According to r²SCAN-L, Pb7Bi4Se13 (space group C2/m) has a ΔE_f of -0.57 eV/atom.

According to PBE, B20 CoSi has an isotropic modulus of rigidity of 116 GPa, an E_iso of 296 GPa, a Poisson's ratio of a randomly oriented polycrystal of 0.276, a C11 of 367 GPa, a C12 of 147 GPa and a C13 of 147 GPa. Measurements on it find a C11 of 345.3 GPa (single crystal, 300 K) and a C12 of 131.3 GPa (single crystal, 300 K).

According to vdW-DF3-opt2, Sc5Ge3 (space group P63/mcm) has a cell volume per atom of 19.8 Å3/atom.

At the OFR2 level, γ-CuI (space group F-43m) shows a ΔE_f of -0.15 eV/atom. Experimentally, CuI (F-43m) has a formation enthalpy of -67.8 kJ/mol (marshite, 298 K).

According to r²SCAN+rVV10, KIn(TeO3)2 (space group Pnma) has a lattice parameter a of 13.198 Å, a lattice parameter b of 5.853 Å and a cell parameter along the c axis of 8.091 Å. When it is measured, a = 13.304, b = 5.834, c = 8.251 Å (298 K, diffraction, on the paper's own axes).

At the SCAN level, SnF4 (space group I4/mmm) shows a ΔE_f of -2.59 eV/atom. As measured, SnF4 (I4/mmm) has a formation enthalpy of -2.463 eV/atom (298.15 K).

At the G₀W₀@r²SCAN level, Cs2MgGe3Se8 (space group P212121) (on the r2SCAN+rVV10 structure) shows a theoretical direct gap E_g^dir of 3.07 eV. Measurements on it find a band gap of 2.04 eV (orthorhombic).

According to PBE+D3, chalcopyrite ZnSnP2 (space group I-42d) has a lattice parameter a of 5.630 Å and a cell parameter along the c axis of 11.293 Å. Experiment gives it a = 5.65, c = 11.3 Å (chalcopyrite, 298 K).